Computed values

compound & space group & system & theory & result & experiment \\
\hline
Cu3SiO4 & I-42m & - & r²SCAN+U+rVV10 & D_calc 5.36 g cm⁻³; energy relative to the most stable decomposition products 96 meV atom⁻¹ & - \\
CoNb3S6 & P6322 & bands: pbesol & PBEsol+Gutzwiller & m*/m_band (Gutzwiller approximation) 1.16; Gutzwiller linear specific-heat coefficient γ per f.u. 16.3 mJ/(mol K²); single-axis root-mean-square local moment of the most magnetic atom in the Gutzwiller approximation 1.65 μB & - \\
CaMg2Sb2 & P-3m1 & (10-11) surface & DFT-r2SCAN & surface energy σ 0.5 J/m^2 & - \\
In7Te & Cmmm & - & vdW-DF-cx & theoretical bandgap 0.0 eV & - \\
Ca3GeN3 & R-3 & (0001) face & DFT-r2SCAN & surface energy σ 1.0 J/m^2 & - \\
Mn2Pd3CuIn2 & R3m & (01-18) face & DFT-r2SCAN & surface energy σ 1.2 J/m^2 & - \\
Ag2ZnSiO4 & Pc & - & r²SCAN+rVV10 & bulk modulus B_0 115 GPa & - \\
Ba3InAs3 & Pnma & - & r²SCAN+rVV10 & bulk modulus B_0 35 GPa & - \\
Fe5Co4Ge & C2/m & (31-2) surface & DFT-r2SCAN & vacuum work function 4.8 eV & - \\
Sc5Bi4Se & I4/mmm & - & DFT-r2SCAN & ΔE_f -1.0 eV/atom & - \\
pyrochlore Tm2Sn2O7 & - & - & DFT-r2SCAN & volume per atom 12 Å3/atom & - \\
alpha-Rh2As & - & - & DFT-r2SCAN & ΔE_f -0.5 eV/atom & - \\
MgNi2O4 & I41/amd & - & DFT-r2SCAN & bulk modulus B_0 176 GPa & - \\
ordered Ge0.75Si0.25Te & Pm-3m & (110) face & r²SCAN+rVV10 & vacuum work function 4.1 eV & - \\
Ti4CoSb2 & I4/mcm & - & DFT-r2SCAN & D_calc 6.36 g cm⁻³; energy relative to the most stable decomposition products 49 meV atom⁻¹; energy of cohesion 4.58 eV/atom; DOS at the Fermi level 0.45 per eV per atom & - \\
pyrochlore Lu2Mn2O7 & - & - & r²SCAN+U & site magnetic moment (max.) 2.69 μB; μ_0M_s 0.59 T; lowest energy among non-FM spin configurations, referenced to FM 5 meV per magnetic atom & saturation moment per atom 0.4727 μB (powder, 5 K, magnetization versus field) \\
BaRh2Ge2 & P21/c & - & DFT-r2SCAN & bulk modulus B_0 97 GPa & - \\
V3GaC & Cmcm & - & DFT-r2SCAN & ΔE_f -0.5 eV/atom & - \\
Mn3(AsO4)2 & P21/c & - & derived from the RPA on the spins' coupling (on r²SCAN+U's orbitals) & E_FM − E_AFM for the lowest antiparallel configuration (RPA) 7.7 meV per magnetic atom & - \\
NiOsO4 & Cmmm & u: 10.4, j: 0.3, double counting: following, bands: pbesol, kelvin: 600 & PBEsol+DMFT at 600 K with U = 10.4 eV and J = 0.3 eV, paramagnetic & charge gap of the paramagnetic DMFT solution 0.0 eV; DMFT mass enhancement 1/Z 2.69; γ_DMFT per f.u. 24.9 mJ/(mol K²); maximum persistent local magnetic moment along one axis in the paramagnetic state (DMFT) 0.82 μB; largest single-axis instantaneous local moment from dynamical mean-field theory 1.39 μB & - \\
V3GaC2 & P63/mmc & - & DFT-r2SCAN & bulk modulus B_0 216 GPa & - \\
AgAsO2 & C2 & - & AFQMC on cohesion (against r²SCAN) & change in cohesive energy on going from DFT to auxiliary-field QMC 0.01 eV/atom & - \\
Al2(PO4)(OH)3 & C2/m & - & DFT-r2SCAN & D_calc 2.68 g cm⁻³; energy relative to the most stable decomposition products -9 meV atom⁻¹; energy of cohesion 5.23 eV/atom & density 2.696 g/cm³ (augelite, 295 K, pycnometer) \\
Sc2Te3 & Immm & - & r²SCAN+rVV10 & theoretical bandgap 0.2 eV & - \\